Q: What does DFT (r2SCAN) give for B2CoFe in Pmc21?
A: The net magnetization is 0.28 μB per atom.

Task: estimate the DFT (r2SCAN) result for Ca3O4Zn in Pm-3m.
Answer: volume 12.9 Å^3/atom

Q: What does DFT-LDA give for rutile HfO2 in P42/mnm (+0.8% biaxial strain in the (001) plane)?
A: The reciprocal of the direction-averaged inverse hole effective mass is 1.952 m0, the energy difference ΔE with respect to the unstrained lattice is 1.646 meV/atom and the half-trace of the in-plane stress tensor (compression negative) is 3.125 GPa.

Q: What does HSE03 give for O6PbSnSrTi in Pmm2 (+3% biaxial strain in the (001) plane)?
A: The computed band gap is 3.70 eV.

Task: estimate the DFT (PBE) result for Ge2HfS8Zr in Immm.
Answer: computed band gap 0.00 eV

Q: What does HSE06@PBE give for GeSe6SiSn in P2 (+0.8% biaxial strain in the (100) plane)?
A: The computed smallest valence-to-conduction band gap at the same k-point is 1.050 eV.

Task: estimate the DFT (PBE) result for CuNaSe in P4/nmm.
Answer: volume 19.4 Å^3/atom
Experimentally, CuNaSe (P4/nmm) has a volume of 19.11 Å³/atom (diffraction).

Q: What does DFT (PBE) give for cubic perovskite F3KMn in Pm-3m (spins alternating (110) planes)?
A: The net magnetization is 0.00 μB per atom.

Task: estimate the DFT (PBEsol) result for Ag4Pt in Im-3m (on the lattice of PtHg4).
Answer: DOS within ~0.2 eV of EF 0.285 states/eV per atom

Q: What does DFT-LDA give for AlCeCu3Ga in P2/m (-1.2% biaxial strain in the (010) plane)?
A: The volume is 15.0 Å^3/atom.

Q: What does DFT (PBEsol) give for InNiSb2 in P-4m2 (remark: without LO-TO splitting)?
A: The highest-frequency Γ mode without LO–TO splitting is 276 1/cm.

Task: estimate the AM05 result for As2Cd2ScTa in F222.
Answer: DOS within ~0.2 eV of EF 0.761 states/eV per atom